formula	symmetry	system	theory	remark	E_f [eV atom⁻¹]	measured
CrB4	Pnnm	-	r2SCAN+rVV10	doubtful: it includes the strain energy of another functional's geometry	-0.3	-
Ru4GeSi3	P21, No. 4	-	PBE	-	-0.5	-
BaSrHf2O6	I-42m	-	PBE	-	-3.4	-
LiBaAs	P-6m2	-	PET-MAD-S 1.6 (machine-learned potential)	-	-1.1	-
HfZrTiN3	P3m1	-	PET-MAD-S 1.6 (machine-learned potential)	-	-1.9	-
Mn2CoFe	P4/mmm, No. 123	-	SevenNet-l3i5 (machine-learned potential)	doubtful: it relaxed to a cell whose proportions differ from the given one's by over 8%	0.0	-
SnSi5Ge6	P3m1, No. 156	-	PET-OMat-S (machine-learned potential)	-	0.1	-
NbZrO4	P-4m2, No. 115	-	optB86b-vdW	-	-3.1	-
PbWS3Se	P3m1, No. 156	-	SevenNet-l3i5 (machine-learned potential)	doubtful: it includes the strain energy of another functional's geometry	-0.1	-
Hf3CN2	C2/m, No. 12	C2/m ordering, 44% unlike pairs	r²SCAN	-	-1.8	-
RuCo2Si6	Immm, No. 71	-	PBEsol	-	-0.5	-
TaVO5	I4mm, No. 107	-	rSCAN	doubtful: it includes the strain energy of another functional's geometry	-2.6	-
Ge2V2Te5	P-3m1, No. 164	-	LDA	-	-0.1	-
Ba3HfTi2O9	Cmmm	-	PBEsol	-	-3.3	-
Cs2AuPBr6	P4/mmm, No. 123	-	MS2	doubtful: it includes the strain energy of another functional's geometry	-0.9	-
Pb3Ga5	C222	-	PET-MAD-S 1.6 (machine-learned potential)	-	0.1	-
Zr2SiGe3N8	Cm	-	PET-OMAD-S (machine-learned potential)	-	-0.6	-
CsCdAs3O6	R3, No. 146	-	PBEsol	-	-1.3	-
Zr2SiGe	Pmmm, No. 47	-	PBE	-	-0.6	-
W3Mo5N8	Pmm2, No. 25	Pmm2 ordering, 56% unlike pairs	r²SCAN	-	-0.4	-
In4PN3	P-43m	-	PBE	-	0.1	-
In2SbI	P63mc	-	LDA	doubtful: it includes the strain energy of another functional's geometry	-0.1	-
Sn2Ge2SSe7	Cm, No. 8	-	rev-vdW-DF2	-	-0.2	-
In2PSb	P4/mmm	-	r²SCAN	-	0.0	-
ZrS2	P63mc, No. 186	-	LAK	doubtful: it includes the strain energy of another functional's geometry	-1.8	ZrS2 (hexagonal, P-3m1): formation enthalpy = -577.4 kJ/mol (298 K)
CdHg4S5	P3m1	-	PET-OMat-S (machine-learned potential)	-	-0.2	-
Au2AgSn2	P3m1, No. 156	-	r²SCAN	-	0.0	-
Ti2Cd	I4/mmm	-	TPSS	-	-0.1	-
B2 AlRu	-	-	PBEsol	-	-0.6	formation enthalpy = -124 kJ/mol (give or take 0.017, by direct synthesis calorimetry)
Sn6SiO8	P63mc, No. 186	-	PBE	doubtful: it includes the strain energy of another functional's geometry	-1.5	-
NaLaHf2O6	Amm2, No. 38	-	r²SCAN	-	-3.6	-
Cu2MnSnO4	I-42m, No. 121	-	PBE	-	-0.9	-